Calculated properties

compound, space group, system, lab value, functional, volume [Å³/atom]
CuAu-I ordered InGaAs2, P-4m2, -, -, GGA-PBE, 27
Ti2HfN3, C2/m, -, -, SevenNet-l3i5 (machine-learned potential), 10
gray arsenic, -, -1.2% uniaxial deformation along [1-100], "unstrained As (R-3m): volume 21.30 Å³/atom (4 K, diffraction)", DFT-LDA, 20
PdCs2F6, Fm-3m, -, volume 20.25 Å³/atom (diffraction), PET-MAD-S 1.6+D3(BJ) (machine-learned potential), 20